Computed values

- SrPdZnGa2 (I-4m2): HSE06 hybrid DFT mean atomic volume 20.7 Å^3/atom
- stannite Cu2ZnGeS4 (I-42m), -1.5% biaxial strain in the (001) plane: DFT-LDA mean atomic volume 17.5 Å^3/atom
- Cu2FeBr4 (I-42m): MACE-MPA-0 (machine-learned potential) mean atomic volume 26.8 Å^3/atom
- LaAlSeS (Pm): TPSS mean atomic volume 23.0 Å^3/atom
- Sr2H4SeS3 (Cm), -3% uniaxial strain along [001]: PET-OMat-S+D3(BJ) (machine-learned potential) mean atomic volume 21.6 Å^3/atom
- InGa6P7 (R3m): GFN1-xTB (tight binding) mean atomic volume 22.8 Å^3/atom
- AgHSe (Aem2), biaxially strained by +2% in the (100) plane: rVV10 mean atomic volume 21.1 Å^3/atom
- Sc2AuIn (P4/mmm): r2SCAN meta-GGA mean atomic volume 20.9 Å^3/atom
- Ti4MoV3C4 (R3m): HSE06 hybrid DFT mean atomic volume 11.9 Å^3/atom
- Ga2AlN2As (P3m1), under 2 GPa: DFT (PBEsol) mean atomic volume 14.0 Å^3/atom
- ScPtNi2 (P4/mmm), at 10 GPa: DFT (PBEsol) mean atomic volume 12.7 Å^3/atom
- Si6GeCSn4 (C2), biaxially strained by -1.2% in the (001) plane: HSE06 hybrid DFT mean atomic volume 22.2 Å^3/atom
- W (Pm-3n), biaxially strained by +0.75% in the (001) plane: PET-OMat-S (machine-learned potential) mean atomic volume 16.6 Å^3/atom; vs observed: unstrained W (Pm-3n): volume 16.42 Å³/atom (diffraction)
- ScGaN2 (P-3m1): PET-OMAD-S (machine-learned potential) mean atomic volume 10.3 Å^3/atom
- NiSi (P4/nmm): MS1 mean atomic volume 11.3 Å^3/atom; vs observed: NiSi (Pnma): volume 12.09 Å³/atom (diffraction)
- Hf3Rh6ZnGa2 (Immm): HSE12 mean atomic volume 15.2 Å^3/atom